{"formula": "tetragonal TiPbO3", "measured": "thermal conductivity = 2 W/(m K) (single crystal)", "xc": "DFT-PBEsol", "isotropic average of the lattice thermal conductivity tensor at 300 K [W/m-K]": 4.536, "basal-plane (⊥ c) lattice thermal conductivity at T = 300 K [W/m-K]": 5.248, "κL along the c axis at 300 K [W/m-K]": 3.111, "directionally averaged lattice thermal conductivity at 300 K without isotope scattering [W/m-K]": 4.546}
{"formula": "PdWTi2", "sg": "P4/mmm", "xc": "EAM (force field)", "cell volume per atom [Å³ per atom]": 16.8}
{"formula": "RuNi2Al3", "sg": "P4/mmm", "xc": "DFT-PBEsol", "bulk elastic modulus [GPa]": 184}
{"formula": "Ti3Zr3Te4", "sg": "Amm2", "case": "+1% uniaxial strain parallel to [100]", "xc": "HSE06+D3(BJ)", "E(ε) − E(0) [meV per atom]": 1.501, "σ_uniaxial (tensile > 0) [GPa]": 2.335}
{"formula": "KGaH2", "sg": "Cmcm", "xc": "SG4", "cell volume per atom [Å³ per atom]": 17.8}
{"formula": "wurtzite ZnS", "measured": "volume = 19.81 Å³/atom (diffraction)", "xc": "Stillinger-Weber (force field)", "cell volume per atom [Å³ per atom]": 19.7}
{"formula": "RhSrLiF6", "sg": "P312", "xc": "r²SCAN-L", "enthalpy of formation [eV/atom]": -2.83}
{"formula": "Zr2HfS2Se2Te2", "sg": "Cm", "case": "biaxially strained by +2.4% in the (001) plane", "xc": "r²SCAN+D3(BJ)", "cell volume per atom [Å³ per atom]": 27.9}